First-principles data

Crystal  Space group  System  Theory  Remark  Result  experiment
MnFe  P6mm  -  rev-vdW-DF2  doubtful: it includes the strain energy of another functional's geometry  total energy with respect to the P3̄m1-ordered phase 446.6 meV atom⁻¹  -
A15 V₃Co  -  +3% uniaxial strain along [110], other dimensions held  DFT-HSE06  -  computed bandgap energy 0.00 eV  -
CO2  Cmce  at 1 GPa  r2SCAN+rVV10  -  computed Eg (direct) 7.983 eV  -
Mg₂HgS₂Te  Imm2, No. 44  on the lattice of Cd2HgS2Te  DFT-HSE06  -  computed Eg (direct) 1.681 eV  -
Ti2ZnN  P63/mmc  +1% biaxial strain in the (0001) plane  CHGNet 0.3.0 (machine-learned potential)  -  strain energy 1.514 meV atom⁻¹; average in-plane normal stress (+ tensile, − compressive) 1.893 GPa  -
BaZnO₂ (barium zincate)  P4/nmm, No. 129  -  HSE06+BSE  -  589 nm refractive index with excitonic contributions included 2.160  -
SnSSe  Pbcm  -  HSE06+D3(BJ)  doubtful: it includes the strain energy of another functional's geometry  energy per atom referenced to the Ima2-ordered phase with 71% unlike pairs -5.388 meV atom⁻¹  -
Hf2RuPdP2  Fdd2  -  r2SCANh  -  computed bandgap energy 1.56 eV  -
HfTaNbN₃  P3m1, No. 156  -  PET-OMat-S (machine-learned potential)  -  elastic constant C44 160.4 GPa; Hill-averaged Poisson ratio 0.368; polycrystalline longitudinal elastic wave velocity vl 5.720 km s⁻¹; shear sound speed (polycrystalline) 2.610 km s⁻¹; Debye temperature ΘD from the average sound velocity 391.7 K  -
SrMnAs  P4/nmm, No. 129  at 4.5 GPa  PBEsol+DMFT  -  largest lasting magnetic moment of any d shell in the paramagnetic regime 2.326 Bohr magnetons; largest instantaneous d-electron local moment 2.830 Bohr magnetons  -
YPtAlGe  Cmcm  -  SevenNet-l3i5 (machine-learned potential)  doubtful: it relaxed to a cell whose proportions differ from the given one's by over 8%  min. optical phonon freq. at Γ (imag. as negative) 52.91 cm^-1  -
Co₂Cu₃  R3̄m, No. 166  -  DFT-PBEsol  -  shear sound speed (polycrystalline) 2.898 km s⁻¹; Debye temperature ΘD from the average sound velocity 435.2 K  -
Ba₂FeTaO₆ (barium iron tantalate)  P4/mmm, No. 123  -0.8% biaxial strain in the (001) plane  DFT-PBEsol  not the ground state  volume 13.0 A^3/atom  -
TiNi₄Pt₅  P4/mmm, No. 123  -  DFT-PBEsol  -  formation energy -0.28 eV/atom  -
CdCr2VO6  R3  R3 order with 12% unlike pairs  DFT-PBEsol  -  net spin moment 0.70 μB per atom  -
UFeAs2  P4/nmm  -  MS-B86bl  -  net spin moment 0.16 μB per atom  -
HfZrV6Ge4  Amm2  -  MACE-MPA-0 (machine-learned potential)  -  volume 15.6 A^3/atom  -
β-magnesium molybdate  C2/m, No. 12  -2.25% biaxial strain in the (001) plane  DFT-HSE06  -  volume 13.0 A^3/atom  unstrained MgMoO4 (C2/m): volume 13.23 Å³/atom (293 K, diffraction)
Hf₄VC₂N₃  I4mm, No. 107  -  DFT-HSE06  doubtful: it includes the strain energy of another functional's geometry  formation energy -1.32 eV/atom  -
Mn₂Co₃Si  P3̄m1, No. 164  -  DFT-r2SCAN  -  net spin moment 1.50 μB per atom  -
MnRu2Li  R-3m  at 6 GPa  DFT-PBEsol  -  unit-cell parameter a 4.027 Å; unit-cell edge length c 9.845 Å; density ρ 9.513 g/cm^3; ⟨dNN⟩ 2.461 Å; min. Mn–1NN distance 2.460 Å; longest Mn bond length in the first coordination shell 2.466 Å  -
monoclinic Ba₂BiTaO₆  -  -4.5% uniaxial strain along [010], other dimensions held  DFT-HSE06  -  computed bandgap energy 3.20 eV  Ba2BiTaO6 (R-3): band gap 3.2 eV (film, 40 nm, optical absorption)
Zn₄SSePo₂  I4̄2m, No. 121  +3% uniaxial strain along [110], other dimensions held  DFT-HSE06  -  ⟨dNN⟩ 2.516 Å; min. Se–1NN distance 2.544 Å; longest Se bond length in the first coordination shell 2.582 Å  -
Si₄H₈N₂S₂  C2/c, No. 15  -  evGW0@PBEsol  -  computed bandgap energy 4.98 eV  -